DFT results

compound	space group	theory	result	observed
TlMgMnCl₅ (thallium magnesium manganese chloride)	C2/c	r2SCAN+U+rVV10	hole eff. mass (16° from [101]) 1.1 m_e; effective hole mass parallel to b 1.9 m_e; hole eff. mass (12° from [101̄]) 17 m_e	-
CsVHP3O10	C2/c	r2SCAN+U	hole eff. mass (2° from a) 12 m_e; effective hole mass parallel to b 24 m_e	-
BiSe2	C2/m	r2SCAN+rVV10	effective hole mass parallel to b 0.28 m_e; m* of holes at 16° from the normal to (001) 0.32 m_e; hole eff. mass (16° from a) 1.9 m_e	-
Ba₃Mg₂Cu₂P₄ (barium magnesium copper phosphide)	P3̄m1	r²SCAN	m_h (∥ ab) 0.26 m_e; hole effective mass along the c axis 37 m_e	-
Y₃ScSe₆ (yttrium scandium selenide)	R3̄	r2SCAN+rVV10	m_h (∥ ab) 0.88 m_e; hole effective mass along the c axis 1.1 m_e	-
GaGeBr₅	Cc	r2SCAN+rVV10	hole eff. mass (4° from [101̄]) 0.52 m_e; hole eff. mass (10° from [101]) 1.0 m_e; effective hole mass parallel to b 9.3 m_e	-
Ac₂MgMnS₅ (actinium magnesium manganese sulfide)	Cmc2₁	r²SCAN	effective hole mass parallel to b 5.3 m_e; hole effective mass along the c axis 5.8 m_e; m_h* (∥ a) 7.6 m_e	-
C₁₄H₁₂CdN₈S₂	C2/c	r2SCAN+rVV10	m* of holes at 2° from the normal to (001) 6.8 m_e; effective hole mass parallel to b 15 m_e; hole eff. mass (2° from a) 26 m_e	-
K₂TaNbO₆ (potassium tantalum niobium oxide)	P4mm	r²SCAN	m_h (∥ ab) 1.2 m_e; hole effective mass along the c axis 49 m_e	-
Tl₂CuHgI₆ (thallium copper mercury iodide)	C2/m	r2SCAN+rVV10	hole effective mass at 3° from the normal to the bc plane 12 m_e; effective mass of holes in the plane normal to that direction 1.3 m_e	-
Sr₂(CN₂)ICl	Cm	r²SCAN	hole eff. mass (7° from a) 1.4 m_e; effective hole mass parallel to b 5.5 m_e; m* of holes at 7° from the normal to (001) 9.8 m_e	-
C12H14CdN4O7S	Cc	r2SCAN+rVV10	hole effective mass along the c axis 3.5 m_e; m_h* (⊥ bc plane) 28 m_e	-
Bi₂Se₃ (bismuth selenide)	P2₁/m	r2SCAN+rVV10	hole effective mass m_h* at 2° from [001] 0.47 m_e; effective hole mass parallel to b 1.0 m_e; hole effective mass at 2° from the normal to the bc plane 1.3 m_e	Bi2Se3 (R-3m): hole mass 0.24 m_e (in the basal plane, magneto-transport)
La₂CuPtO₆ (lanthanum copper platinum oxide)	P2₁/m	r²SCAN	effective hole mass parallel to b 1.2 m_e; m_h* (∥ a) 1.4 m_e	-
Na5PuO5	C2/m	r²SCAN	hole effective mass m_h* at 12° from [001] 25 m_e; effective hole mass parallel to b 35 m_e	-
RbLiSeO₃·2H₂O	P1	r²SCAN	hole eff. mass (2° from a) 1.7 m_e; hole eff. mass (12° from [011̄]) 23 m_e	-